Ba2PCl (R-3m): calculated and measured properties

Lattice constant a. Calculations give 4.66 Å with r2SCAN, 4.588 Å with PBEsol and 4.556 Å with LDA. Measurements give 4.631 Å (diffraction) and 4.63 Å (anti-α-NaFeO2 type).